Calculated properties

| crystal | symmetry | system | observed | functional | remark | ΔE_f [eV atom⁻¹] |
|---|---|---|---|---|---|---|
| TiSiC2 | P3m1, #156 | - | - | revTPSS | doubtful: it includes the strain energy of another functional's geometry | -0.20 |
| ordered Cd0.2Hg0.8Se | I-4m2, #119 | - | - | PBE | - | -0.28 |
| CuCrF5 | Pnma, #62 | - | - | PBE+U | - | -2.47 |
| RbBaVO3 | Cmce, #64 | - | - | PBE+U | - | -2.46 |
| Sc2SbAsSe3Te3 | - | sheet | - | PET-MAD-S 1.6 (machine-learned potential) | - | -0.81 |
| M-YTaO4 | - | - | formation enthalpy -2067 kJ/mol (powder, 298 K, oxide melt solution calorimetry) | PBE | doubtful: it includes the strain energy of another functional's geometry | -3.24 |
| TaVRe | Imma, #74 | - | - | PBE | doubtful: it includes the strain energy of another functional's geometry | -0.26 |
| NaLaTa2O6 | P4/mmm, #123 | - | - | PBEsol | - | -2.85 |
| BiSb | Fm-3m, #225 | - | - | PBE | - | 0.04 |
| AgPd2Sn | Pmm2, #25 | - | - | MACE-MPA-0 (machine-learned potential) | - | -0.33 |
| NbMo3S8 | P-6m2, #187 | - | - | WC | doubtful: it includes the strain energy of another functional's geometry | -1.09 |
| MgSnO2 | P4mm, #99 | - | - | PBE+D3(BJ) | - | -1.81 |
| PbZrN2 | P3m1, #156 | - | - | PET-MAD-S 1.6+D3(BJ) (machine-learned potential) | - | -0.75 |
| B3SbP2 | Cc, #9 | - | - | PBE | - | -0.09 |
| Al4N3P | P3m1, #156 | - | - | r2SCAN | - | -1.14 |
| CaHg2ZrS4 | Pc, #7 | - | - | PBE | doubtful: it includes the strain energy of another functional's geometry | -1.01 |
| Ca2Si3C | R32, #155 | - | - | LDA | doubtful: it includes the strain energy of another functional's geometry | -0.17 |
| ordered Sn0.5Ge0.5O | Pmc2_1, #26 | - | - | MS2 | doubtful: it includes the strain energy of another functional's geometry | -1.16 |
| CrSe2 | - | 2D slab | - | PBE | not the ground state | -0.44 |
| CuPt-ordered In0.5Al0.5P | - | - | - | vdW-DF-C09 | doubtful: it includes the strain energy of another functional's geometry | -0.35 |
| RhCu | P-6m2 | - | - | PBE | - | 0.09 |
| NbSeTe | P-3m1, #164 | - | - | r2SCAN | doubtful: it includes the strain energy of another functional's geometry | -0.73 |
| ordered Ta0.75Nb0.25C | Cmmm, #65 | - | - | PET-OMat-S (machine-learned potential) | - | -0.61 |
| VZrS4 | - | 2D slab | - | MACE-MPA-0 (machine-learned potential) | - | -1.13 |